Compound & Space group & System & Method & Remark & Result & observed \\
\hline
Lu2C & R-3m, No. 166 & - & r2SCAN+rVV10 & - & mean atomic volume 20 Å³/atom & - \\
Tb2Ni3Sb4 & P-4m2 & - & DFT-r2SCAN & - & E_form -0.6 eV/atom & - \\
NaI & P63/mmc, No. 194 & - & DFT-PBE & - & E_form -1.3 eV/atom & NaI (Fm-3m): formation enthalpy -1.491 eV/atom (compiled standard enthalpy) \\
BiSeI & P3m1, No. 156 & - & DFT-r2SCAN & - & E_form -0.5 eV/atom & BiSeI (Pnma): formation enthalpy -27.2 kcal/mol (vapour pressure measurement) \\
ZrPdSb & Pnma, No. 62 & - & DFT-r2SCAN & - & shear modulus μ 34 GPa; elastic modulus 95 GPa & - \\
Ca4Ga3 & P4/mmm, No. 123 & element: Li & DFT-r2SCAN & - & average binding energy E_b of Li in the voids of the host lattice 0.46 eV/atom; average lithium insertion voltage 0.46 V; volume increase of the Li-filled structure relative to the unfilled host 2.7 %; E_hull of the Li-filled phase (that phase excluded from the hull) 24 meV per atom; magnitude of the volume change per added Li atom 5.2 Å³ & - \\
LuAgOSe & P4/nmm, No. 129 & - & r2SCAN+D4 & - & mean atomic volume 17 Å³/atom & - \\
LiCoCuSi & F-43m, No. 216 & - & DFT-r2SCAN & - & magnetic moment 0.0 Bohr magnetons per atom & - \\
Ba2NiF6 & I4/mmm, No. 139 & - & r2SCAN+U fit to orders & - & magnon bandwidth from energy mapping 48 meV; paramagnetic Curie temperature θ_p by total-energy mapping of magnetic orders -193 K; spin-wave velocity (total-energy mapping) 21.1 km/s; MFA antiferromagnetic transition temperature T_N by energy-mapping analysis 187 K & - \\
Rb3AgTe2 & Ibam, No. 72 & - & DFT-PBE & - & theoretical E_g^dir 1.72 eV & - \\
Rh3Te & P4/nmm, No. 129 & - & DFT-PBE & - & largest site-resolved magnetic moment 0.18 μB; volume magnetization μ_0M 0.05 T; magnitude of the spin polarisation P at the Fermi energy 10 %; lowest energy among non-FM spin configurations, referenced to FM 2 meV per magnetic atom & - \\
K2Ni3As4 & Fmmm, No. 69 & - & DFT-PBE & - & E_form -0.3 eV/atom & - \\
Cs5Co2F12 & P2/m, No. 10 & - & r2SCAN+U & - & mean atomic volume 20 Å³/atom & - \\
SmVO4 & P6222, No. 180 & - & DFT-r2SCAN & 4f levels left out & theoretical E_g^dir 3.70 eV & - \\
CaYAlO4 & Aem2, No. 39 & - & DFT-r2SCAN & - & E_form -3.5 eV/atom & - \\
Ca2CrSbO6 & R3 & double counting: following, kelvin: 600 & PBEsol+DMFT at 600 K, paramagnetic & - & E_g (DMFT, paramagnetic) 2.9 eV; largest persistent on-site moment along one axis in the paramagnetic DMFT solution 2.9 μB; largest instantaneous local magnetic moment along one axis from DMFT 3.07 μB & - \\